{"formula": "Ti4S7Se", "sg": "P3m1", "xc": "r²SCAN+D3(BJ)", "crystal density [g/cc]": 3.479, "⟨d_NN⟩ [Å]": 2.426, "lattice constant a [Å]": 3.419, "c [Å]": 23.33, "avg. NN distance at the Ti site (6 neighbors) [Å]": 2.433}
{"formula": "MgZnSbI", "sg": "P3m1, trigonal", "xc": "DFT-PBEsol", "crystal density [g/cc]": 4.131, "⟨d_NN⟩ [Å]": 2.678, "lattice constant a [Å]": 4.695, "c [Å]": 7.126, "avg. NN distance at the Sb site (4 neighbors) [Å]": 2.671}
{"formula": "MoNi2Sn", "sg": "Fm-3m", "case": "+0.5% biaxial strain in the (001) plane", "xc": "DFT-PBEsol", "crystal density [g/cc]": 9.957, "⟨d_NN⟩ [Å]": 2.620, "shortest center-to-vertex distance in the Ni coordination polyhedron [Å]": 2.620, "longest center-to-vertex distance in the Ni coordination polyhedron [Å]": 2.620, "out-of-plane strain normal to (001) [%]": -1.079}
{"formula": "ordered MoSe1.25Te0.75", "sg": "P3m1, trigonal", "xc": "PBE+D3(BJ)", "crystal density [g/cc]": 7.576, "⟨d_NN⟩ [Å]": 2.576, "lattice constant a [Å]": 3.354, "c [Å]": 26.14, "avg. NN distance at the Mo site (6 neighbors) [Å]": 2.597}
{"formula": "Mo3NbN4 (molybdenum niobium nitride)", "sg": "Cmmm, orthorhombic", "xc": "DFT-PBEsol", "crystal density [g/cc]": 9.069, "⟨d_NN⟩ [Å]": 2.129, "lattice constant a [Å]": 5.623, "b-axis length [Å]": 8.525, "c [Å]": 3.337, "avg. NN distance at the Mo site (6 neighbors) [Å]": 2.160}
{"formula": "V2AgO4 (vanadium silver oxide)", "sg": "I41/amd, tetragonal", "case": "AFM, alternating (110) planes", "xc": "DFT-PBE", "crystal density [g/cc]": 5.541, "⟨d_NN⟩ [Å]": 2.011}
{"formula": "LiFeAs", "sg": "P4/nmm", "case": "spins alternating (110) planes", "xc": "DFT-PBE", "crystal density [g/cc]": 5.167, "⟨d_NN⟩ [Å]": 2.482}
{"formula": "Ca2NbSnO6 (calcium niobium tin oxide)", "sg": "Pmm2, orthorhombic", "xc": "DFT-PBEsol", "crystal density [g/cc]": 4.856, "⟨d_NN⟩ [Å]": 2.073, "lattice constant a [Å]": 4.029, "b-axis length [Å]": 8.036, "c [Å]": 4.095, "avg. NN distance at the Nb site (5 neighbors) [Å]": 1.989}
{"formula": "Zn2HfSiO6", "sg": "P21/c, monoclinic", "xc": "DFT-r2SCAN", "crystal density [g/cc]": 7.426, "⟨d_NN⟩ [Å]": 1.867, "lattice constant a [Å]": 5.053, "b-axis length [Å]": 5.176, "c [Å]": 8.939, "lattice angle β of the conventional cell [°]": 124.0}
{"formula": "MgAl2HfO6", "sg": "Pmma", "case": "Pmma order with 67% unlike pairs", "xc": "DFT-PBE", "crystal density [g/cc]": 6.036, "⟨d_NN⟩ [Å]": 1.926, "lattice constant a [Å]": 7.497, "b-axis length [Å]": 5.174, "c [Å]": 5.004}
{"formula": "CuGaSTe", "sg": "Pmm2, orthorhombic", "xc": "DFT-PBEsol", "crystal density [g/cc]": 5.414, "⟨d_NN⟩ [Å]": 2.373}
{"formula": "Cd2SnO4", "sg": "Pbam", "xc": "DFT-PBE", "crystal density [g/cc]": 7.264, "⟨d_NN⟩ [Å]": 2.162, "lattice constant a [Å]": 5.661, "c [Å]": 3.248, "avg. NN distance at the Cd site (6 neighbors) [Å]": 2.380, "lab value": "a = 5.546, b = 9.888, c = 3.193 Å (diffraction, on the paper's own axes)"}
{"formula": "AgSn8Sb", "sg": "C222", "xc": "DFT-PBEsol", "crystal density [g/cc]": 7.343, "⟨d_NN⟩ [Å]": 2.915, "lattice constant a [Å]": 6.494, "b-axis length [Å]": 12.36, "c [Å]": 6.646, "avg. NN distance at the Ag site (8 neighbors) [Å]": 2.896}
{"formula": "MgCr2O4", "sg": "Fd-3m", "xc": "DFT-PBEsol", "remark": "not the ground state", "crystal density [g/cc]": 4.404, "⟨d_NN⟩ [Å]": 1.982, "lattice constant a [Å]": 8.340, "avg. NN distance at the Cr site (6 neighbors) [Å]": 1.990, "lab value": "density 4.43 g/cm³ (spinel, calculated X-ray density), a = 8.333 Å (picrochromite, spinel, 299 K, X-ray diffraction)"}
{"formula": "BC8 Ge", "case": "biaxially strained by -1.5% in the (110) plane", "xc": "DFT-r2SCAN", "crystal density [g/cc]": 5.840, "⟨d_NN⟩ [Å]": 2.423, "shortest center-to-vertex distance in the Ge coordination polyhedron [Å]": 2.422, "longest center-to-vertex distance in the Ge coordination polyhedron [Å]": 2.506, "out-of-plane strain normal to (110) [%]": 0.822, "lab value": "Ge (δ, cubic, Ia-3): density 5846 kg/m³ (metastable, decompressed from high pressure)"}
{"formula": "W2C (tungsten carbide)", "sg": "Pnnm, orthorhombic", "xc": "DFT-PBEsol", "crystal density [g/cc]": 17.10, "⟨d_NN⟩ [Å]": 2.104, "lattice constant a [Å]": 4.680, "b-axis length [Å]": 5.237, "c [Å]": 3.008, "minimum nearest-neighbour distance for W [Å]": 2.104, "lab value": "W2C (phase not stated): density 17.15 g/cm³ (given as specific gravity)"}
{"formula": "ordered Sc0.75In0.25N", "sg": "Cmmm, orthorhombic", "xc": "DFT-r2SCAN", "crystal density [g/cc]": 5.386, "⟨d_NN⟩ [Å]": 2.251}
{"formula": "ZrWO5 (zirconium tungsten oxide)", "sg": "Pmn21, orthorhombic", "xc": "DFT (LDA)", "crystal density [g/cc]": 5.993, "⟨d_NN⟩ [Å]": 1.889, "lattice constant a [Å]": 3.818, "b-axis length [Å]": 3.875, "c [Å]": 13.30, "avg. NN distance at the Zr site (5 neighbors) [Å]": 2.035}
{"formula": "Pt", "sg": "Fm-3m, cubic", "xc": "DFT-PBEsol", "crystal density [g/cc]": 21.58, "⟨d_NN⟩ [Å]": 2.769, "lattice constant a [Å]": 3.916, "avg. NN distance at the Pt site (12 neighbors) [Å]": 2.769, "lab value": "density 21.5 g/cm³ (native platinum), a = 3.92 Å (cubic)"}
{"formula": "GaAl4Sb5", "sg": "Cm", "xc": "DFT-PBEsol", "crystal density [g/cc]": 4.473, "⟨d_NN⟩ [Å]": 2.662, "lattice constant a [Å]": 14.44, "b-axis length [Å]": 4.360, "c [Å]": 10.66, "lattice angle β of the conventional cell [°]": 119.6}
{"formula": "InGa3Te4", "sg": "P3m1", "xc": "PBE+D3(BJ)", "crystal density [g/cc]": 5.582, "⟨d_NN⟩ [Å]": 2.627, "lattice constant a [Å]": 4.132, "c [Å]": 16.79, "avg. NN distance at the Te site (3 neighbors) [Å]": 2.725}
{"formula": "zinc-blende GaBi", "sg": "F-43m", "case": "-0.5% uniaxial strain along [110]", "xc": "DFT-PBEsol", "crystal density [g/cc]": 7.326, "⟨d_NN⟩ [Å]": 2.736, "shortest center-to-vertex distance in the Bi coordination polyhedron [Å]": 2.736, "longest center-to-vertex distance in the Bi coordination polyhedron [Å]": 2.739, "average transverse strain [%]": 0.146}
{"formula": "MoReTe4", "sg": "P-6m2", "xc": "rev-vdW-DF2", "crystal density [g/cc]": 8.586, "⟨d_NN⟩ [Å]": 2.718, "lattice constant a [Å]": 3.594, "c [Å]": 13.71, "avg. NN distance at the Te site (3 neighbors) [Å]": 2.718}
{"formula": "Na5AgTe3", "sg": "P-62m", "xc": "DFT-PBEsol", "crystal density [g/cc]": 3.459, "⟨d_NN⟩ [Å]": 2.915, "lattice constant a [Å]": 8.616, "c [Å]": 4.522, "average distance from the Na site to its first coordination shell [Å]": 3.217}